DFT results

Within EAM (force field), Ti2Al5 [R-3m] is found to have a lowest zone-centre optic mode frequency (negative when imaginary) of 41.89 cm⁻¹.
Fe2NiPt [P4/mmm] was studied in r2SCAN, where its bulk modulus B equals 198 GPa.
Cu2ZnSiSe4 [Pmn21] (+2% biaxial strain in the (010) plane) was studied in HSE06, where its maximum distance from Zn to its first-shell neighbors equals 2.546 angstrom and its lattice strain Δd/d0 of the (010) planes equals -1.561 %.
Within MACE-MPA-0 (machine-learned potential), AlBPSb [Pm] is found to have an elastic Debye temperature θD of 341.4 K.
VNbWRu3 [P4mm] (under biaxial strain of -1.6% in the (001) plane) was studied in PET-MAD-S 1.6 (machine-learned potential), where its mean atomic volume equals 14.5 A^3/atom.
Within PET-OMAD-S (machine-learned potential), Zn4S2SeTe [Aem2] is found to have a polycrystalline transverse sound velocity of 2.409 km s⁻¹ and an elastic Debye temperature θD of 286.1 K.
ZnGaAlS4 [I-4] (under biaxial strain of +2.4% in the (001) plane) was studied in r2SCAN, where its hole effective mass (harmonic mean over directions) equals 0.612 mₑ, its energy difference ΔE with respect to the unstrained lattice equals 4.593 meV per atom and its mean biaxial stress (tension positive) equals 1.491 GPa.
Within PBEsol+DMFT, Hf2ZrVN4 [Pmmm] (under an applied pressure of 6 GPa) is found to have a highest long-lived on-site d-electron moment in the paramagnetic (PM) phase of 2.096 Bohr magnetons and a maximum short-time (τ = 0) d-shell moment of 2.501 Bohr magnetons.
Within MS-PBEl, TiTa7 [P4/mmm] (+2% uniaxial strain along [001]) is found to have an average DOS within approximately ±0.2 eV of the Fermi level of 1.552 states/eV per atom.
Within PET-OMat-S (machine-learned potential), Rh2Co2PtAl5 [C2/m] (remark: without LO-TO splitting) is found to have a highest optical phonon frequency at Γ of 349 cm⁻¹.
Within r2SCAN, TaCoNiAl5 [Pmm2] is found to have an elastic Debye temperature θD of 503.8 K.
Within MACE-MPA-0 (machine-learned potential), MgPdRuGe2 [I-4m2] is found to have an arithmetic mean of the Voigt and Reuss shear moduli of 9.35 GPa, an E_VRH of 27.29 GPa, a single-crystal elastic constant C11 of 136.4 GPa, a single-crystal elastic constant C12 of 103.0 GPa, a single-crystal elastic constant C13 of 99.31 GPa and a single-crystal elastic constant C33 of 146.3 GPa.
Cu2AuSn [P4/mmm] was studied in PET-OMat-S (machine-learned potential), where its ΔEf equals -0.01 eV per atom.
Within PBEsol, Ag2PbSSe2 [Cmc21] is found to have a calculated VBM–CBM gap of 0.00 eV.
ZrTa3 [Fm-3m] was studied in r2SCAN, where its average DOS within approximately ±0.2 eV of the Fermi level equals 1.458 states/eV per atom and its Fermi-surface average of vF equals 4.800 10⁵ m/s.
Within r2SCAN, RbHSe [P21/m] is found to have a ΔEf of -0.83 eV per atom.
MgFe2Pd9 [I4/mmm] was studied in EAM (force field), where its mean atomic volume equals 14.7 A^3/atom.
CoNi7Si2Ge2 [Pm] (under an applied pressure of 10 GPa) was studied in PBEsol, where its average DOS within approximately ±0.4 eV of the Fermi level equals 0.447 states/eV per atom.
IrCo2Ni [I4/mmm] was studied in PET-OMat-S (machine-learned potential) (remark: without LO-TO splitting), where its highest optical phonon frequency at Γ equals 238 cm⁻¹.
CdGeTeO6 [P312] was studied in SCAN, where its mean atomic volume equals 12.0 A^3/atom.
Mg2TiO4 [P-3m1] (lattice fixed to that of Mg2SiO4) was studied in HSE06, where its calculated minimum direct band gap equals 6.158 eV.
In experiments on unstrained NiSi (Pnma), the band gap is 0 eV (a metal, no gap). Within N12-SX, NiSi [Pmmn] (under +3.38% shear between [001] and [010]) is found to have a calculated VBM–CBM gap of 0.00 eV.
Within AM05, CsPbInBr5Cl [P1] (under an applied pressure of 3 GPa) is found to have a calculated minimum direct band gap of 2.503 eV.
Ga4C2SSe [I-4] was studied in PET-OMat-S+D3(BJ) (machine-learned potential), where its mean atomic volume equals 16.4 A^3/atom.